DFT results

ordered Ta3.5Nb0.5S (P4/nmm, tetragonal) by r²SCAN+rVV10 -> magnetic moment 0.00 μB per atom
LiPb (R-3m, rhombohedral) by DFT-r2SCAN -> density 7.56 g/cm³, cohesive energy 2.44 eV/atom, states at Fermi level 0.40 per eV per atom
BiFeO3 (R3m) by r²SCAN+U -> density 7.99 g/cm³, energy above competing phases 23 meV/atom; vs experiment: BiFeO3 (R3c): density 8.37 g/cm³
CoMnO4 (C2/c, monoclinic) by r²SCAN+U -> largest atomic moment 2.64 μB, magnetisation 0.00 T, lead of parallel spins over the best other order -5 meV per magnetic atom
F3Mn2O (C2/m, monoclinic) by r²SCAN+rVV10 -> volume 11.8 Å³ per atom
CdS2O7 (P21/c) by r²SCANh -> calculated least direct gap 6.01 eV, density 3.42 g/cm³, energy above competing phases 10 meV/atom
BrCdI (P3m1, trigonal) by DFT-PBE -> density 4.63 g/cm³, energy above competing phases 26 meV/atom, cohesive energy 1.87 eV/atom
calcium strontium orthosilicate (Pnma, orthorhombic) by DFT-r2SCAN -> volume 13.8 Å³ per atom; vs experiment: SrCaSiO4 (Pna21): volume 13.21 Å³/atom (diffraction)